| Compound | Symmetry | System | Theory | Remark | Result | observed |
|---|---|---|---|---|---|---|
| arsenic selenide (As2Se3) | R-3 | - | r2SCAN+rVV10 | - | computed bandgap 1.31 eV | As2Se3 (amorphous): optical gap = 1.75 eV (approximate) |
| MnGe2O6 | P4_2/mnm | - | r2SCAN | - | ΔEf -1.88 eV atom⁻¹ | - |
| ThPtSb3 | Pbcm | - | r2SCAN | - | net magnetic moment μ 0.00 μB/atom | - |
| Ta4MoReN4 | Cmmm | (010) slab | r2SCAN | - | work function Φ 2.64 eV | - |
| V2Os7C | P-6m2 | - | HSE06 | - | computed bandgap 0.00 eV | - |
| hafnium silicon telluride (HfSiTe) | P4/nmm | - | PBEsol | - | electrical resistivity of a square nanowire 8 nm wide at 300 K 41.9 μΩ-cm | - |
| Heusler Rh2MnSn | Fm-3m | - | r2SCAN | the magnetic order is undecided | net magnetic moment μ 0.00 μB/atom | saturation moment per atom = 0.775 μB (L2_1) |
| ScPtAl | Pnma | - | phonons alone in r2SCAN, at 300 K | - | electron mean free path λ at 300 K (r2SCAN) 6.9 nm | - |
| KTe2O6 | R-3m | - | r2SCAN | without LO-TO splitting | highest phonon wavenumber at q = 0 (without LO–TO splitting) 771 cm^-1 | - |
| Mg5Ag2Sb4 | I-4 | - | r2SCAN | - | calculated density 4.66 g cm⁻³; ΔE vs. competing phases 28 meV atom⁻¹; cohesive energy 2.59 eV atom⁻¹ | - |
| RuAs4 | C2/c | - | r2SCAN+rVV10 | - | ΔEf -0.23 eV atom⁻¹ | - |
| LiFe2AlRh2O8 | P4_32_12 | (100) slab | r2SCAN+U | - | γ_surf 1.58 J m⁻² | - |
| Cu3Sn2Sb | P6_3/mmc | - | r2SCAN+rVV10 | - | calculated density 8.19 g cm⁻³; ΔE vs. competing phases 6 meV atom⁻¹; cohesive energy 3.69 eV atom⁻¹; electronic density of states at the Fermi level N(EF) 0.37 per eV per atom | - |
| LiH | F-43m | - | r2SCAN | - | mean atomic volume 9.9 Å³ per atom | LiH (Fm-3m): volume = 8.16 Å³/atom (diffraction) |
| YRhTe | F-43m | temperature: 600, carriers: holes, doping: 19 | AMSET, without screening, in r2SCAN with spin-orbit coupling | - | hole mobility at 600 K (AMSET) 172 cm2/V·s; Seebeck coefficient calculated with AMSET at 600 K and a hole concentration of 10¹⁹ cm⁻³ 303 uV/K; peak thermoelectric power factor (PF) for holes calculated with AMSET at 600 K 30.6 μW/(cm K²) | - |
| tin(IV) sulfide (SnS2) | I-42d | - | HSE06+D3 | - | ΔEf -0.40 eV atom⁻¹ | SnS2 (P-3m1): formation enthalpy = -154 kJ/mol, or -0.532 eV/atom (298 K) |
| half-Heusler ScPtSb | F-43m | - | r2SCAN+rVV10 | - | computed min. direct gap 1.15 eV | - |
| BiMgSiF9 | R3c | - | rev-vdW-DF2 | - | calculated density 4.55 g cm⁻³; ΔE vs. competing phases 43 meV atom⁻¹ | - |
| Ba6SrNi2O9 | I4mm | - | r2SCAN+U, with PBEsol+U's ε∞ | - | static dielectric constant 37.6 | - |
| Rb2UWSb2O12 | Pmc2_1 | - | r2SCAN | - | net magnetic moment μ 0.00 μB/atom | - |
| Zn4Si10O23F2 | P21212 | - | HSE06 | - | computed bandgap 5.81 eV | - |
| NiBe2Al4 | Cmcm | - | r2SCAN | - | maximum phonon frequency ω_max at the Gamma point (no NAC) 500 cm^-1; lowest optic-mode frequency ω_opt,min 11 cm^-1; phonon ω_rms 308 cm^-1 | - |
| RuOsP8 | P-31c | - | r2SCAN | - | mean atomic volume 15.0 Å³ per atom | - |
| TlGaSi2O6 | P1 | - | r2SCAN | - | net magnetic moment μ 0.00 μB/atom | - |
| Cs3Ca2Mo2O8(AsO4) | C2/c | - | r2SCAN | - | ΔEf -2.38 eV atom⁻¹ | - |
| HfTiTaMo | F-43m | - | r2SCAN | the magnetic order is undecided | net magnetic moment μ 0.24 μB/atom | - |
| TlRh5S8 | P-1 | temperature: 600, bands: hse06, carriers: holes, doping: 19 | strained cells' levels (r2SCAN, without spin-orbit coupling) | - | deformation potential constant for holes 1.2 eV | - |
| WBSe3 | P-3m1 | - | r2SCAN+rVV10 with the gap of HSE06, with independent particles | - | highest principal refractive index n_max (1550 nm) 3.43 | - |
| HfZrN2 | P4/mmm | - | r2SCAN | - | calculated density 10.47 g cm⁻³; ΔE vs. competing phases 63 meV atom⁻¹; cohesive energy 7.34 eV atom⁻¹; electronic density of states at the Fermi level N(EF) 0.31 per eV per atom | - |
| alpha-triphosphorus pentanitride | C2/c | - | r2SCAN | - | calculated density 2.74 g cm⁻³; ΔE vs. competing phases -158 meV atom⁻¹; cohesive energy 4.68 eV atom⁻¹ | P3N5 (α): density = 2.77 g/cm³ |
| ScMoO2 | C2/c | - | r2SCAN+U | - | ΔEf -2.59 eV atom⁻¹ | - |
| AuIn5S8 | F-43m | - | r2SCAN | - | mean atomic volume 22.9 Å³ per atom | - |